First-principles data

- InSbGeTe4 (R3m): HSE06 electron effective mass 0.17 m_0
- WMo2Al8 (C2/m): mBEEF (remark: doubtful: it includes the strain energy of another functional's geometry) formation enthalpy -0.3 eV atom⁻¹
- Ti3SiO (Cmcm), (110) surface, 9.0 Å film: HSE06 (remark: doubtful: it includes the strain energy of another functional's geometry) γ_surf 2.2 J m-2
- Zr2Ti3NbN6 (Pmm2), neutral N vacancy (site 4 of 6), 48-atom cell: r2SCAN density of states N(E) averaged over approximately E_F ± 0.4 eV 0.393 states/eV per atom
- Pt3Ni4(11-20) (R-3m), 5.3 Å slab: r2SCAN mean nearest-neighbour (NN) spacing 2.455 Å, film thickness measured between the outermost atomic centers 4.122 Å, smallest interatomic separation 2.345 Å
- CaRhSiN (P4/nmm): r2SCAN density of states N(E) averaged over approximately E_F ± 0.4 eV 0.171 states/eV per atom
- TaRuNiCu (Pmmm), Pd on the Cu site, 1 of 8 replaced: HSE06 density of states N(E) averaged over approximately E_F ± 0.4 eV 0.175 states/eV per atom
- MgAg2GeS4 (I-4), P on the S site, 1 of 16 replaced: MS0 (remark: doubtful: it includes the strain energy of another functional's geometry) ΔE_sub 1.8 eV
- L21 TiCu2Al, As on the Al site, 1 of 8 replaced: EV93 density of states N(E) averaged over approximately E_F ± 0.4 eV 0.507 states/eV per atom
- HfVCo4 (F-43m), neutral missing Hf atom, 24-atom supercell: PBEsol+DMFT largest local d moment surviving at long times in the paramagnet 0.439 Bohr magnetons, maximum instantaneous local moment of a d shell 2.025 Bohr magnetons
- α′-aluminum hydride: B3PW91 calculated largest spacing between adjacent energy levels near the Fermi level 4.476 eV, calculated HOMO-LUMO gap 4.476 eV [experimental value: AlH3 (R-3c): optical gap 3.72 eV (powder, UV-vis diffuse reflectance absorption edge)]
- In4GaTe3Se2 (R-3m), (11-20) surface, 8.4 Å film: r²SCAN+SOC density of states N(E) averaged over approximately E_F ± 0.2 eV 0.262 states/eV per atom
- Ta3Nb5Pb (Imm2): r²SCAN+rVV10 (remark: doubtful: the cells may differ in a second way, such as a distortion that only some of them made, so their differences needn't come from the stated change) density of states N(E) averaged over approximately E_F ± 0.4 eV 0.863 states/eV per atom, mixing energy relative to Nb8Pb and Ta8Pb in the I4/mmm structure -1.962 meV per atom
- TaWN2 (P3m1), (11-20) surface, 4.5 Å film: r2SCAN mean nearest-neighbour (NN) spacing 1.984 Å, film thickness measured between the outermost atomic centers 3.623 Å, smallest interatomic separation 1.927 Å
- La4Au2Ag3 (P-3m1): HSE06 (remark: doubtful: it includes the strain energy of another functional's geometry) formation enthalpy -0.5 eV atom⁻¹
- ScSbSe (P4/nmm), (110) surface, 5.4 Å film: r2SCAN mean nearest-neighbour (NN) spacing 2.709 Å, film thickness measured between the outermost atomic centers 3.069 Å, smallest interatomic separation 2.637 Å
- Ca5Y3S8 (R-3m), neutral N at an interstitial site, 32-atom supercell: HSEsol density of states N(E) averaged over approximately E_F ± 0.4 eV 0.164 states/eV per atom
- PtNiAgAl3 (P3m1), neutral native Ag interstitial, 24-atom supercell: r2SCAN (remark: doubtful: a label or description may not fit the structure that was computed) density of states N(E) averaged over approximately E_F ± 0.4 eV 0.337 states/eV per atom
- TaVSi(001) (Pnma), 11.8 Å slab: LDA density of states N(E) averaged over approximately E_F ± 0.2 eV 0.628 states/eV per atom
- ordered Hf0.5Ti0.5CuGe2 (P4mm), Zr on the Ti site, 1 of 4 replaced: r²SCAN+SOC (remark: doubtful: it includes the strain energy of another functional's geometry) ΔE_sub -0.6 eV
- CuO2Br (R-3m), (11-20) surface, 9.4 Å film: PBEsol E_vac − E_F 5.8 eV
- SrPtCuZn (R3m), neutral Zn on the Pt site, 32-atom supercell: PBEsol density of states N(E) averaged over approximately E_F ± 0.4 eV 0.389 states/eV per atom
- B2 PdAl, Sb on the Pd site, 1 of 16 replaced: r²SCAN+rVV10 (remark: doubtful) ΔE_sub 3.6 eV
- RbUO3 (Pm-3m): mTASK max. atomic spin moment m_s 1.162 Bohr magnetons [experimental value: ordered moment 0.2 μB (for U, roughly, at a low temperature, by neutron diffraction, on a powder)]